Within r²SCAN+rVV10, Y6Sb5Se [No. 12] is found to have an Y 4d partial density of states at the Fermi level per eV per Y atom of 0.30, a Sb 5s partial density of states at the Fermi level per eV per Sb atom of 0.001, a Sb 5p partial density of states at the Fermi level per eV per Sb atom of 0.061 and a Se 4p partial density of states at the Fermi level per eV per Se atom of 0.035.
PdBi4 [No. 125] was studied in r²SCAN+rVV10, where its Pd 4d partial density of states at the Fermi level per eV per Pd atom equals 0.21, its Bi 6s partial density of states at the Fermi level per eV per Bi atom equals 0.041 and its Bi 6p partial density of states at the Fermi level per eV per Bi atom equals 0.42.
YPt4Ga2Al [No. 166] was studied in r²SCAN, where its total DOS at the Fermi energy calculated with SOC equals 0.22 per eV per atom.
Within r²SCAN, Li6TlIrO6 [No. 166] is found to have a splitting between the top valence band and the next same-spin band of 0.32 eV.
Within r²SCAN, Mn6AlP4 [No. 187] is found to have a shear modulus of 71.4 GPa, a Young's modulus E of 177 GPa, a Poisson's ratio (μ) of 0.24, a calculated density of 5.75 g/cc, an inverse volume compressibility of 112 GPa and a universal anisotropy of 0.17.
Y3CuAl3Ge2 [No. 189] was studied in r²SCAN, where its bulk modulus equals 89 GPa.
Within r²SCAN, TiCo2Ga5 [No. 139] is found to have a magnetic moment per atom of 0.1 Bohr magnetons per atom.
Within r²SCAN, Ti5In4Ga [No. 123] is found to have a formation energy from the elements of -0.3 eV per atom.
cubic perovskite strontium ferrate(IV) was studied in HSE, where its theoretical band gap in one spin channel equals 1.85 eV.
Within r²SCAN, YMg2Ag2 [No. 164] is found to have an average Bader charge of Y of 1.61 e, an average Bader charge of Mg of 1.37 e and an average Bader charge of Ag of -2.18 e.
Within r²SCAN + SOC, ZrGe2O6 [No. 162] is found to have an Eg (r2SCAN+SOC) of 4.12 eV.
Ca2Au2Al [No. 12] was studied in r²SCAN, where its density of states at the Fermi level equals 0.63 per eV per atom.
Within r²SCAN, La3Pd3Ge [No. 44] is found to have a formation energy from the elements of -0.9 eV per atom.
Within r²SCAN+rVV10, C18H14F4I2N4 [C2/m] is found to have a hull distance of 336 meV atom⁻¹, an atomisation energy per atom of 4.88 eV per atom, a calculated density of 2.29 g/cc and a formation energy with SOC of -0.188 eV per atom.
Within r²SCAN, Sr2Ir2Si2B [No. 12] is found to have an iridium 5d occupation number per atom of 8.1, an occupied Ir 5d band center relative to the Fermi level of -3.85 eV, a silicon 3p occupation number per atom of 3.1, an occupied Si 3p band center relative to the Fermi level of -3.29 eV, a boron 2p occupation number per atom of 2.5 and an occupied B 2p band center relative to the Fermi level of -3.57 eV.
Rb3Sr2PuO6 [No. 12] was studied in r²SCAN+U, where its site-projected magnetic moment of Pu equals 2.83 μB.
Within r²SCAN, Y3Pd2Au [No. 11] is found to have a reflectance at 450 nm of 41 %, a reflectance at 550 nm of 50 %, a reflectance at 633 nm of 54 % and a reflectance at 650 nm of 55 %.
Within r²SCAN, Y2MnZnC [P4/mmm] is found to have an average Bader charge of Y of 1.64 e, an average Bader charge of Mn of 0.21 e, an average Bader charge of Zn of -1.44 e and an average Bader charge of C of -2.04 e.
Y2InC [No. 166] was studied in r²SCAN, where its plasma energy ħω_p equals 3.35 eV, its root mean square (RMS) electron velocity on the Fermi surface equals 4.15 ×10⁵ m/s, its product of resistivity and mean free path equals 22.2 ×10⁻¹⁶ Ω m², its minimum plasma energy ħω_p equals 2.04 eV, its Drude plasma energy (maximum over directions) equals 3.84 eV and its best-axis ρλ equals 18.4 ×10⁻¹⁶ Ω m².
ScHfPd2Al4 [No. 38] was studied in r²SCAN, where its unscreened Drude plasma energy equals 3.54 eV, its smallest principal Drude plasma energy ħω_p equals 1.73 eV, its lowest volume plasmon energy Ep equals 15.90 eV, its Q_LSP (−ε′/ε″) at 633 nm equals 0.07, its total solar absorptance of an opaque surface equals 44 % and its T_vis of a 10 nm film equals 24 %.
Within r²SCAN, Y6AsP2S3 [No. 12] is found to have an yttrium 4d occupation number per atom of 2.0, an arsenic 4s occupation number per atom of 1.5, an occupied As 4s band center relative to the Fermi level of -11.46 eV, an arsenic 4p occupation number per atom of 3.9, an occupied As 4p band center relative to the Fermi level of -3.26 eV and a phosphorus 3p occupation number per atom of 4.0.
BiIn2Te3 [Immm] was studied in r²SCAN+rVV10, where its formation energy from the elements equals -0.3 eV per atom.
C20H34N2NiO10 [No. 2] was studied in r²SCAN+rVV10, where its hull distance equals 156 meV atom⁻¹, its atomisation energy per atom equals 4.53 eV per atom and its calculated density equals 1.66 g/cc.
Sr6P2ON [No. 12] was studied in r²SCAN+rVV10, where its unscreened Drude plasma energy equals 2.62 eV, its smallest principal Drude plasma energy ħω_p equals 2.50 eV, its lowest volume plasmon energy Ep equals 1.28 eV, its extent of the optically clear region above the plasmon energy equals 0.00 eV, its total solar absorptance of an opaque surface equals 74 % and its T_vis of a 10 nm film equals 89 %.
C2H6MnO6 [No. 14] was studied in r²SCAN+U+rVV10, where its average volume per atom equals 10 Å³/atom. When C2H6MnO6 (P21/c) is measured, the volume is 10.10 Å³/atom (diffraction).
Fe3Ni4Ir [No. 12] was studied in r²SCAN + SOC, where its magnetocrystalline anisotropy constant equals 4.50 MJ/m³, its E_MCA equals 0.37 meV per magnetic atom, its μ₀H_a equals 7.2 T, its κ (magnetic hardness) equals 1.52, its theoretical limit of the magnetic energy product (BH)_max equals 489 kJ/m³ and its spin magnetization μ₀M equals 1.57 T.
Within r²SCAN+rVV10, Y2SiBr2 [No. 164] is found to have a ⟨V_Bader⟩(Y) of 16.0 Å³, a ⟨V_Bader⟩(Si) of 34.3 Å³ and a ⟨V_Bader⟩(Br) of 38.1 Å³.
Within r²SCAN, TbIrGe2 [No. 71] (remark: 4f levels left out) is found to have a theoretical band-gap energy of 0.0 eV.
Within r²SCAN+rVV10, C17H16N2 [No. 2] is found to have a formation energy from the elements of 0.0 eV per atom.
Within r²SCAN, La2MgIr4Sn3 [No. 115] is found to have a bulk modulus of 128 GPa.
LuAuSi [No. 187] was studied in HSE, where its theoretical energy gap including spin-orbit interaction equals 0.00 eV.
Within r²SCAN, TiNbCP [No. 164] is found to have an average Bader charge of Ti of 1.63 e, an average Bader charge of Nb of 1.58 e, an average Bader charge of C of -1.91 e and an average Bader charge of P of -1.30 e.